First-principles data

As measured, unstrained LiGaO2 (Pna21) has a volume of 10.75 Å³/atom (diffraction). alpha-LiGaO2 (space group R-3m) (-1% uniaxial strain along [0001]) was studied in PBEsol, where its mean atomic volume equals 8.8 Å3/atom.
MnFePtNi (space group Pmmm, No. 47) was studied in PBEsol, where its mean atomic volume equals 12.3 Å3/atom.